DFT results

When NbTaW2 in Cmm2 is calculated with PBE, the cell volume per atom is 17 Å3/atom. We ran LDA on cubic SnSrO3 and found that its formation energy from the elements is -2.6 eV per atom. When Ba in P63/mmc is calculated with CHGNet 0.3.0 (machine-learned potential), the cell volume per atom is 64 Å3/atom. Experimentally, Ba (Im-3m) has a volume of 62.50 Å³/atom (5 K, diffraction). When monoclinic Sn2GeSi3N8 in C2, monoclinic ((001) plane strained biaxially by -1.6%) is calculated with PBE, the cell volume per atom is 12 Å3/atom. When bcc Fe in Im-3m is calculated with PBEsol, the lattice constant a is 2.788 Å, the volumetric mass density is 8.562 g/cm^3 and the mean nearest-neighbour distance is 2.414 Å. In experiments on it, a = 2.87 Å (α) and the density is 7.86 g/cm³ (α (bcc)). When tetragonal HgCdSe2 in P-4m2, tetragonal (pressure: 1 GPa) is calculated with Stillinger-Weber (force field), the cell volume per atom is 27 Å3/atom. When 3C-SiC in F-43m (+0.5% biaxial strain in the (001) plane) is calculated with GFN1-xTB (tight binding), the wavenumber of the lowest-lying optical phonon at the Brillouin zone centre (negative if imaginary) is 680.2 1/cm. When CrN in P63/mmc (on the lattice of MoN) is calculated with AM05, the net spin moment is 0.2 μB/atom.